Simulation summary

wurtzite InP by PET-OMAD-S (machine-learned potential) → G$_{Hill}$ 29.90 GPa, Hill-averaged Young's modulus 77.55 GPa, energy relative to zinc blende 3.19 meV per atom, Poisson's ratio (Voigt–Reuss–Hill average) 0.297, hardness (Vickers, empirical estimate) 4.516 GPa, polycrystalline P-wave velocity 4.661 km s⁻¹ [lab value: InP (F-43m): shear modulus 34.3 GPa (isotropic average of measured elastic constants), Poisson's ratio 0.36, longitudinal speed of sound 5.16 km/s; InP (sphalerite, F-43m): Vickers hardness 4.35 GPa (50 g load); InP (zincblende, F-43m): Young's modulus 92 GPa (single crystal, 300 K, any direction within (111) plane, derived from measured elastic constants, ultrasound velocity)]
ordered In$_{0.5}$Sc$_{0.5}$N (P3m1) by SevenNet-l3i5 (machine-learned potential) → G$_{Hill}$ 38.51 GPa, Hill-averaged Young's modulus 103.3 GPa, elastic stiffness coefficient c$_{11}$ 195.2 GPa, elastic stiffness coefficient c$_{12}$ 121.7 GPa, elastic stiffness coefficient c$_{13}$ 93.37 GPa, elastic stiffness coefficient c$_{33}$ 93.63 GPa